At the LDA level, Ge substituting for S in 2H-NbS2 (P63/mmc) (1 in 16) shows an average DOS within approximately ±0.4 eV of the Fermi level of 0.569 states/eV per atom.
At the TM level, the (100) surface of TiNi3 (I4/mmm) (7.1 Å film) shows a work function of 4.48 eV.
According to PET-OMat-S (machine-learned potential), an Y-for-La substitution (next to 4 Ag, 6 La and 4 Zn) in AgLa₄Zn₃ (P4/mmm) (site fraction 1/16) has an energy of substitution of -0.09 eV.
According to MACE-MPA-0 (machine-learned potential), Co₄FeMn₃ (Pmm2) has a mean atomic volume of 10.7 Å^3/atom.
According to PBEsol, Ag₁₂Ga₃Sn (P4/mmm) (remark: doubtful) has an average DOS within approximately ±0.4 eV of the Fermi level of 0.340 states/eV per atom.
At the PET-OMAD-S+D3(BJ) (machine-learned potential) level, a freestanding sheet of S₅Se₅Sn₄Ti (Cm) (1L nanosheet) shows a ΔEf of -0.47 eV/atom.
At the r2SCAN level, a (112̄0)-oriented film of Ge₂MgSrZn₂ (about 9 Å thick, orientation given in the ordered crystal's axes, with indium in place of the outermost zinc) (remark: doubtful) shows an average DOS within approximately ±0.2 eV of the Fermi level of 0.411 states/eV per atom.
At the PBEsol level, a neutral missing F atom (site 1 of 4) in Cs₂F₇Pa (C2/c) (40-site supercell) shows a mean radial shift ⟨Δr⟩ of the defect's first neighbours (negative if inward) of 0.253 angstrom and a maximum host-atom displacement of 0.663 angstrom.
According to PBEsol, a (001)-oriented surface of IrSnY (Pnma) (d_slab = 15.9 Å) has a work function of 3.40 eV.
According to SevenNet-0 (machine-learned potential), Ti substituting for In (site 2 of 5) in In5GaAs2Sb4 (Cm) (1 in 15) has an energy of substitution of 0.11 eV.
According to PBEsol, an As-for-Sn substitution in CuPd₉Sn₂ (P4/mmm) (site fraction 1/4) has an average DOS within approximately ±0.4 eV of the Fermi level of 0.813 states/eV per atom.
At the HSE06 level, GeO₂ (Pna2₁) shows a mean atomic volume of 16.2 Å^3/atom. When GeO2 (P42/mnm) is measured, the volume is 9.22 Å³/atom (diffraction).
At the PBE0 level, kyanite (Al2SiO5) (P-1) shows a calculated widest gap in the density of states around EF of 8.494 eV and a calculated HOMO-LUMO energy gap ΔEHL of 8.494 eV. As measured, it has a band gap of 9.4 eV (kyanite, 300 K, normal-incidence specular reflectance).
At the BEEF-vdW level, As substituting for S (site 5 of 7) in HfSn3S7Se (Cm) (1 in 14) shows a net μ_spin per cell of 1 μ_B and a maximum atom-resolved spin moment of 0.296 μ_B.
According to PBEsol, a (100)-oriented surface of GaHf₂Zn₂ (P4/mbm) (d_slab = 9.6 Å) has a surface energy σ of 1.89 J m-2.
According to SevenNet-0 (machine-learned potential), a neutral Sb vacancy in Sn3Sb2As (I4/mmm) (30-atom cell, from the pure elements) has a formation energy of 0.32 eV.
At the LDA level, a (100)-oriented surface of AsNaS₂ (C2/c) (d_slab = 13.2 Å) shows a calculated electronic band gap of 1.40 eV. As measured, bulk AsNaS2 (P21/c) has a band gap of 2.23 eV.
At the HSE06 level, a (100)-oriented surface of InIr (C2/m) (d_slab = 12.0 Å) (remark: doubtful: the cells may differ in a second way, such as a distortion that only some of them made, so their differences needn't come from the stated change) shows an average DOS within approximately ±0.2 eV of the Fermi level of 0.400 states/eV per atom.
At the PBEsol level, a neutral As-on-Ga antisite (next to 6 Sb) in In4Ga3As2Sb5 (P1) (28-atom cell, from the pure elements) shows a formation energy of 0.13 eV.
According to PBEsol, Sr4STe2Se (Cmmm) has a ΔE_mix vs. Cmmm Sr₄SSe₃ and Cmmm Sr₄STe₃ of 39.20 meV/atom.
At the HSE06 level, the (10-10) surface of La3RhAl3Ge2 (P-62m) (18.7 Å film) shows a work function of 2.64 eV.
At the PBEsol level, Sb substituting for Ge in TiGeO4 (P21212) (1 in 8) shows an energy of substitution of 1.58 eV.
According to SOGGA, the (11-20) surface of Ag6InAl (R-3) (7.6 Å film) has an average DOS within approximately ±0.2 eV of the Fermi level of 0.348 states/eV per atom.
According to HSE06, a neutral In self-interstitial in AlGa₄InSb₆ (P2) (24-site supercell) has a calculated HOMO-LUMO energy gap ΔEHL of 0.000 eV.
According to HSE06, the (110) surface of Fe2CoPt2Ni (P4mm) (5.6 Å film) (remark: doubtful: it includes the strain energy of another functional's geometry) has a surface energy σ of 1.90 J m-2.
At the r2SCAN level, a neutral O interstitial in ZnMnAsO (P4/nmm) (32-atom cell, from the pure elements) (remark: doubtful) shows a formation energy of -0.14 eV.
At the HSE06 level, the (100) surface of CaAl2Te4 (I422) (4.0 Å film) shows a calculated electronic band gap of 2.82 eV.
According to r2SCAN, a neutral Se interstitial in Sb2SeTe2 (Pnma) (40-atom cell, from the pure elements) (remark: doubtful: it includes the strain energy of another functional's geometry) has a formation energy of 0.63 eV.
According to SevenNet-0 (machine-learned potential), N₄Ta₃Ti₄V (I4mm) (remark: doubtful: the cell and its end members may not have kept one structure) has a ΔE_mix vs. P4/nmm TiVN and P4/nmm TiTaN of 37.58 meV/atom.
At the PET-OMat-S (machine-learned potential) level, TiPt4 (Imma) shows a lowest q = 0 optical phonon frequency ν_opt (minus sign if imaginary) of 52.17 cm-1.
At the HSE06 level, Ti3Si5C8 (P3m1) shows a calculated widest gap in the density of states around EF of 1.422 eV and a calculated HOMO-LUMO energy gap ΔEHL of 1.422 eV.
At the r2SCAN level, Ge₂Si₃Sn (Pmm2) shows a calculated widest gap in the density of states around EF of 0.261 eV and a calculated HOMO-LUMO energy gap ΔEHL of 0.261 eV.